We ran PBEsol+SOC on B19 TiAu martensite (remark: doubtful: the result may owe much to the strain of another method's geometry) and found that its largest spin moment on one atom is 0.660 μB. When it is measured, the ordered moment is 0.15 μB (orthorhombic Pmma, for Ti, neutron diffraction). When hexagonal Y₃Ir₂AgIn₃ (space group P-62m) (at 2 GPa) is calculated with DFT-PBEsol, the density of states within about 0.2 eV of the Fermi level is 0.635 states/eV per atom. When orthorhombic MnCo₃Al₂ (space group Cmmm) (at 8 GPa) is calculated with PBEsol+DMFT, the computed band gap is 0.00 eV. When tetragonal TaCrIr₆ (space group P4/mmm) is calculated with MACE-MPA-0 (machine-learned potential), the bulk modulus is 354 GPa. When V5Fe (space group Cmmm) is calculated with DFT-r2SCAN, the density of states within about 0.2 eV of the Fermi level is 0.981 states/eV per atom. We ran PET-OMAD-S (machine-learned potential) on AgZn4As3 (space group R-3m) and found that its elastic constant C44 is 8.76 GPa, its Poisson's ratio (Hill average) is 0.395, its longitudinal speed of sound in a polycrystal is 3.593 km/s, its transverse speed of sound in a polycrystal is 1.494 km/s and its elastic Debye temperature is 190.1 K. We ran DFT-r2SCAN on tetragonal Rh₈CuNi (space group P4/mmm) (at 16 GPa) and found that its lattice constant a is 2.644 Å, its lattice constant c is 18.00 Å, its density is 12.48 g/cm³, its mean distance to the nearest neighbour is 2.573 Å, its shortest distance from Rh to its first shell of neighbours is 2.507 Å and its longest distance from Rh to its first shell of neighbours is 2.647 Å. When cubic CrAl (space group Fd-3m) (+3% biaxial strain in the (110) plane) is calculated with DFT-HSE06, the computed smallest direct gap is 1.604 eV and the largest spin moment on one atom is 3.120 μB.